Calculated properties

Q: What does GGA-PBEsol give for LiK2AgO2 (space group I4/mmm)?
A: The lowest q = 0 optical phonon frequency ν_opt (minus sign if imaginary) is 111.2 1/cm, the average κ_L at 300 K is 5.190 W/mK, the lattice contribution to the thermal conductivity normal to the c axis at 300 K is 2.536 W/mK, the κ_ph ∥ c at 300 K is 10.50 W/mK, the lattice thermal conductivity (κ_xx + κ_yy + κ_zz)/3 at 300 K with one isotope per element is 5.244 W/mK and the average ε_∞ is 3.513.

Q: What does rev-vdW-DF2 give for ZrTiS4 (space group P-3m1) (-1.5% biaxial strain in the (0001) plane)?
A: The atomic volume is 20.2 Å³/atom.

Task: estimate the PET-OMat-S (machine-learned potential) result for Pd5AgSe (space group P4/mmm) (remark: without LO-TO splitting).
Answer: top zone-centre optical mode 198 1/cm

Task: estimate the r2SCAN+SOC result for Zr4CN3 (space group R-3m) (+3% shear strain between [0001] and [1-100]).
Answer: electronic density of states near the Fermi level (within about 0.2 eV) 0.292 states/eV per atom

Q: What does vdW-DF-cx give for Zr3Si (space group I4/mmm)?
A: The electronic density of states near the Fermi level (within about 0.2 eV) is 1.020 states/eV per atom and the avg. Fermi velocity v_F is 3.096 10⁵ m/s.

Q: What does TPSSh give for Sr3GeO5 (space group P-43m) (at 20 GPa)?
A: The calculated band gap is 3.79 eV.

Task: estimate the r2SCAN+D3(BJ) result for HfZrSe2Te2 (space group Cm) (+1.5% biaxial strain in the (100) plane) (remark: without LO-TO splitting).
Answer: top zone-centre optical mode 221 1/cm

Q: What does PET-OMat-S (machine-learned potential) give for Cd5MgS4Te2 (space group P3m1) (remark: without LO-TO splitting)?
A: The top zone-centre optical mode is 340 1/cm.

Task: estimate the PET-MAD-S 1.6 (machine-learned potential) result for δ-AuSn (+1% uniaxial strain along [0001], other dimensions held).
Answer: lowest q = 0 optical phonon frequency ν_opt (minus sign if imaginary) 47.25 1/cm

Task: estimate the r2SCAN meta-GGA result for Ba2Sc2O5 (space group P4/mmm) (at 6 GPa) (remark: without LO-TO splitting).
Answer: top zone-centre optical mode 781 1/cm

Task: estimate the r2SCAN meta-GGA result for Al3PAs2 (space group P3m1) (-1% uniaxial strain along [1-100]).
Answer: atomic volume 21.9 Å³/atom

Q: What does PET-OMAD-S+D3(BJ) (machine-learned potential) give for CdI2-type SiS2 (space group P-3m1)?
A: The atomic volume is 16.8 Å³/atom.
In the lab, SiS2 (I-42d) shows a volume of 21.34 Å³/atom (diffraction).

Q: What does GGA-PBEsol give for ordered Hg0.25Cd0.75O (space group Pmmm) (+3% uniaxial strain along [010], other dimensions held)?
A: The elastic strain energy is 6.223 meV per atom and the tension-positive uniaxial stress is 4.809 GPa.

Task: estimate the GGA-PBEsol result for Y3CuSnSe7 (space group P63).
Answer: atomic volume 23.3 Å³/atom

Task: estimate the DFT-LDA result for CaMgAu2 (space group P4/mmm) (remark: without LO-TO splitting).
Answer: top zone-centre optical mode 255 1/cm

Q: What does GGA-PBEsol give for Sr4BiMoH4 (space group Cmmm) (remark: doubtful: two programs disagree under PBEsol)?
A: The highest spin moment of any atom is 4.085 Bohr magnetons.

Task: estimate the HSE12s result for rock-salt SnSe (+1.2% uniaxial strain along [110]).
Answer: elastic strain energy 0.728 meV per atom and tension-positive uniaxial stress 0.725 GPa

Q: What does GGA-PBEsol give for Hf3TaC4 (space group Cmmm)?
A: The Debye temperature (elastic) is 574.3 K.

Q: What does r2SCAN meta-GGA give for Hf5TiMo2Ga4 (space group Cm)?
A: The formation energy from the elements is -0.44 eV atom⁻¹.

Q: What does HISS+SOC give for HfPdNi2Ge2 (space group P4mm)?
A: The electronic density of states near the Fermi level (within about 0.2 eV) is 0.636 states/eV per atom.

Q: What does HSE06 hybrid DFT give for Cd4Zn2SeS3Te2 (space group C2) (-4.5% biaxial strain in the (001) plane)?
A: The lowest q = 0 optical phonon frequency ν_opt (minus sign if imaginary) is 33.83 1/cm.

Task: estimate the r2SCAN meta-GGA result for Ba2TlIO6 (space group R-3).
Answer: formation energy from the elements -1.73 eV atom⁻¹

Q: What does r2SCAN meta-GGA give for Na2HgS2 (space group I4/mmm) (remark: doubtful)?
A: The harmonic average of the effective mass of holes over crystal directions is 1.163 m0.

Q: What does PET-OMAD-S (machine-learned potential) give for ZrPbTe (space group P4/nmm)?
A: The bulk elastic modulus is 84 GPa.

Task: estimate the GGA-PBEsol result for Sn2Zn2Se3Te (space group C2).
Answer: G_VRH 17.60 GPa, polycrystalline Young's modulus (Hill) 44.77 GPa, ν (Hill average) 0.272, isotropic aggregate V_P 3.084 km s⁻¹, transverse sound velocity v_t of the polycrystalline aggregate 1.726 km s⁻¹ and Debye temperature (elastic) 193.7 K

Task: estimate the r2SCAN+SOC result for TaSi2 (space group P4/nmm).
Answer: electronic density of states near the Fermi level (within about 0.2 eV) 0.290 states/eV per atom

Q: What does DFT-LDA give for TiNi4Al5 (space group P4/mmm) (on the lattice of CoNi4Al5)?
A: The calculated band gap is 0.00 eV.

Q: What does PET-OMAD-S (machine-learned potential) give for Cu2InAlO4 (space group P2/m) (remark: without LO-TO splitting)?
A: The top zone-centre optical mode is 699 1/cm.

Task: estimate the r2SCAN meta-GGA result for Sc2C (space group P63mc).
Answer: calculated band gap 0.00 eV

Task: estimate the WC result for rock-salt SrO (-1.2% biaxial strain in the (110) plane).
Answer: elastic strain energy 3.140 meV per atom and average in-plane stress (σ_xx + σ_yy)/2 (tensile > 0) -2.378 GPa

Task: estimate the DFT-LDA result for KLiSnS2 (space group C2/m).
Answer: calculated minimum direct energy gap 1.429 eV

Task: estimate the HSE06 hybrid DFT result for IrPSe (space group Pmn21).
Answer: calculated minimum direct energy gap 2.225 eV